{"formula": "Ni₁₂CuSb₃", "sg": "No. 123", "xc": "DFT-r2SCAN", "volume per atom [Å³ per atom]": 12.1}
{"formula": "YCrB4", "sg": "Pbam", "xc": "DFT-r2SCAN", "volume per atom [Å³ per atom]": 9.8, "expt.": "volume = 9.87 Å³/atom (diffraction)"}
{"formula": "Ce4CI2BrCl2", "sg": "C2/m", "xc": "r2SCAN+U", "volume per atom [Å³ per atom]": 31.5}
{"formula": "YScGe", "sg": "No. 139", "xc": "DFT-r2SCAN", "volume per atom [Å³ per atom]": 23.3}
{"formula": "Ba2MgPt3Sn4", "sg": "P-4m2", "xc": "DFT-r2SCAN", "volume per atom [Å³ per atom]": 25.0}
{"formula": "Zr₃AlO", "sg": "No. 63", "xc": "DFT-r2SCAN", "volume per atom [Å³ per atom]": 17.2}
{"formula": "Cs₂Tl₃Cl₅", "sg": "No. 12", "xc": "r2SCAN+rVV10", "volume per atom [Å³ per atom]": 35.7}
{"formula": "Ba2Sr3Ca6", "sg": "Immm", "xc": "DFT-r2SCAN", "volume per atom [Å³ per atom]": 51.6}
{"formula": "V₆AuSn", "sg": "No. 200", "xc": "DFT-r2SCAN", "volume per atom [Å³ per atom]": 15.2}
{"formula": "ZnCrN₂", "sg": "No. 33", "xc": "DFT-r2SCAN", "volume per atom [Å³ per atom]": 11.2}
{"formula": "V₄SnSiC₂", "sg": "No. 187", "xc": "DFT-r2SCAN", "volume per atom [Å³ per atom]": 12.3}
{"formula": "Y₈Ag₂In", "sg": "No. 12", "xc": "DFT-r2SCAN", "volume per atom [Å³ per atom]": 28.9}
{"formula": "TiTaMn", "sg": "No. 74", "xc": "DFT-r2SCAN", "volume per atom [Å³ per atom]": 16.1}
{"formula": "Ag₃ReBr₇", "sg": "No. 8", "xc": "r2SCAN+rVV10", "volume per atom [Å³ per atom]": 28.3}
{"formula": "Ti₆CP₂", "sg": "No. 189", "xc": "DFT-r2SCAN", "volume per atom [Å³ per atom]": 13.5}
{"formula": "Y₄Pd₃Ga₁₆", "sg": "No. 123", "xc": "DFT-r2SCAN", "volume per atom [Å³ per atom]": 18.2}
{"formula": "Ba₂CuN₂", "sg": "No. 139", "xc": "DFT-r2SCAN", "volume per atom [Å³ per atom]": 21.5}
{"formula": "Ba6Pd2O", "sg": "C2/c", "xc": "DFT-r2SCAN", "volume per atom [Å³ per atom]": 45.0}
{"formula": "Ni₃Pt₇Cu₂", "sg": "No. 69", "xc": "DFT-r2SCAN", "volume per atom [Å³ per atom]": 13.7}
{"formula": "RbCdPdF₆", "sg": "No. 74", "xc": "DFT-r2SCAN", "volume per atom [Å³ per atom]": 16.0}
{"formula": "Ta₃AsTe₃", "sg": "No. 176", "xc": "DFT-r2SCAN", "volume per atom [Å³ per atom]": 23.9}
{"formula": "Co3S4", "sg": "C2/m", "xc": "DFT-r2SCAN", "volume per atom [Å³ per atom]": 14.6, "expt.": "Co3S4 (Fd-3m): volume = 14.91 Å³/atom (diffraction)"}
{"formula": "Er3BeCrS7", "sg": "P63", "xc": "DFT-r2SCAN", "volume per atom [Å³ per atom]": 19.5}
{"formula": "Zr₃C", "sg": "No. 166", "xc": "DFT-r2SCAN", "volume per atom [Å³ per atom]": 18.9}